DFT results

When Ag1 In1 Se2 (R-3m) is calculated with GGA-PBEsol (remark: without LO-TO splitting), the maximum zone-center phonon frequency (no LO-TO splitting) is 164 1/cm. Measurements on Ag1 In1 Se2 (I-42d) find a highest zone-centre phonon of 219 cm⁻¹ (single crystal, polarised far-infrared reflectivity at room temperature).
When SnMoS4 (Cm) is calculated with optPBE-vdW, the V/N is 21.6 Å3/atom.
When Hf3 Pd1 (P4/mmm) is calculated with LDA, the electronic density of states near the Fermi level (within about 0.2 eV) is 0.777 states/eV per atom and the average Fermi velocity is 3.603 10⁵ m/s.
We ran optPBE-vdW on Ge1 O4 Zr1 (I4_1/amd) ((001) in-plane biaxial strain of +1%) and found that its V/N is 12.3 Å3/atom. In the lab, unstrained Ge1 O4 Zr1 (I41/a) shows a volume of 10.41 Å³/atom (diffraction).
When Al1 Ga1 In2 N3 P1 (Cm) is calculated with LDA, the electronic density of states near the Fermi level (within about 0.2 eV) is 0.096 states/eV per atom.
When Be1 Hg4 Te5 (I-4) is calculated with PET-OMAD-S+D3(BJ) (machine-learned potential), the ΔH_f is -0.09 eV per atom.
We ran r²SCAN on Be2 Ge1 P4 Si1 (I-4) and found that its ΔH_f is -0.40 eV per atom.
When Al2 Cu1 Pt3 (P3m1) is calculated with GGA-PBEsol, the bulk modulus is 181 GPa.
We ran r2SCAN+rVV10 on Ti3Mo3Au2 (R32) and found that its V/N is 15.9 Å3/atom.
We ran PET-OMat-S (machine-learned potential) on Br1 Cs1 I1 K1 (R3m) and found that its ΔH_f is -1.75 eV per atom.
We ran r²SCAN on Se1 Te5 Zn6 (P3m1) and found that its electron effective mass m* is 0.16 m_e.
When Ca3N2 (R-3c) is calculated with GGA-PBEsol, the ΔH_f is -0.87 eV per atom. As measured, Ca3N2 (Ia-3) has a formation enthalpy of -439 kJ/mol (by oxide melt drop solution calorimetry).